Calculated properties

| crystal | symmetry | system | theory | calculated E_gap [eV] | lab value |
|---|---|---|---|---|---|
| SnSi2Ge3 | Cmc21, #36 | (010) slab, slab thickness 10.5 Å, H-passivated | HSE12s | 0.57 | - |
| In5NP3As | Cm, #8 | (010) slab, thickness t = 8.1 Å | DFT-LDA | 0.91 | - |
| Sb6S4Te5 | Cm, #8 | - | HSE06+D3(BJ) | 0.71 | - |
| CsKCuBrCl6 | I-4m2 | - | DD-RSH-CAM | 1.68 | - |
| SnB2O3F2 | P31m, #157 | sheet, 3 layers thick | mBEEF | 0.00 | bulk SnB2O3F2 (P31m): band gap 5.1 eV (powder, UV-vis reflectance) |
| Pd3Ag8 | C2/m, #12 | (100) slab, thickness t = 8.6 Å | mBEEF | 0.00 | - |
| SnPbSi6C4Ge4 | Amm2, #38 | - | GGA-PBEsol | 0.00 | - |
| MgPt4Ni2Pd2 | Imm2 | - | BLYP | 0.00 | - |
| CaFe2SiP | I4mm, #107 | (100) slab, thickness t = 7.7 Å | HSE06 hybrid DFT | 0.00 | - |
| HfNbCS | P-6m2 | - | HSE06 hybrid DFT | 0.00 | - |
| Co2PtNi | I4/mmm, #139 | - | r2SCAN meta-GGA | 0.00 | - |
| Ir4Bi3AsS4 | R3, #146 | - | MN15 | 3.22 | - |